Calculated properties

| Formula | Space group | System | Theory | Cell volume per atom [Å3/atom] | expt. |
|---|---|---|---|---|---|
| ordered Ga0.5Al0.5 | No. 221 | - | PBE+D3(BJ) | 17.0 | - |
| CdSeTeZn | No. 160 | (10-10) in-plane biaxial strain of -1.2% | r²SCAN | 28.4 | - |
| ordered Hf0.25Zr0.75O2 | No. 12 | at a pressure of 16 GPa | r²SCAN | 10.3 | - |
| low-temperature phase BiMn | - | - | optB88-vdW | 22.9 | volume 24.50 Å³/atom (diffraction) |
| CdCl6HgK2 | No. 123 | at a pressure of 3 GPa | SevenNet-l3i5 (machine-learned potential) | 27.3 | - |
| BiSbTe4 | No. 187 | - | GGA-PBEsol | 31.1 | - |
| Pd2Si2Th | No. 139 | - | r²SCAN | 17.8 | - |
| Lu2MgS4 thiospinel | - | - | PET-OMAD-S (machine-learned potential) | 22.9 | volume 23.44 Å³/atom (diffraction) |
| Co8Nb2TaTi | No. 160 | (0001) in-plane biaxial strain of +3% | GGA-PBEsol | 12.5 | - |
| In3AsSb2 | P3m1 | +0.5% biaxial strain in the (0001) plane | GGA-PBEsol | 32.7 | - |
| AlCN4Nb4 | No. 160 | at a pressure of 7.5 GPa | r²SCAN | 10.2 | - |
| HfMg2O6Ti | No. 225 | - | LDA | 11.8 | - |
| NbSiC2 | P3m1 | -2.4% biaxial strain in the (0001) plane | GGA-PBE | 11.9 | - |
| BaSrHf2O6 | P4/mmm | at 3 GPa | PET-OMat-S (machine-learned potential) | 14.2 | - |
| Sc2Ge2Te5 | P-3m1 | -1.2% uniaxial strain along [0001] | rev-vdW-DF2 | 28.3 | - |
| ordered Na0.8Li0.2Br | No. 139 | - | r²SCAN | 25.3 | - |
| CdGeHfO6Zn | No. 146 | (0001) in-plane biaxial strain of +1.5% | PET-OMat-S (machine-learned potential) | 11.6 | - |
| CdHgH2F2 | Cmmm | - | rev-vdW-DF2 | 14.2 | - |
| C6Nb3Si2Ta | No. 156 | - | PET-OMAD-S (machine-learned potential) | 12.8 | - |
| MoS4Sn | No. 8 | uniaxial [010] strain of +0.8% | PBE+D3(BJ) | 19.7 | - |
| PtSiTi | No. 62 | - | PET-OMat-S+D3(BJ) (machine-learned potential) | 14.4 | - |
| ordered Sc0.5In0.5N | No. 166 | (0001) in-plane biaxial strain of -1.6% | PW91 | 12.1 | - |
| Hf2O8TiV | No. 10 | - | GGA-PBE | 11.5 | - |
| In3GaAs4 | R3m | +0.8% biaxial strain in the (0001) plane | LDA | 26.4 | - |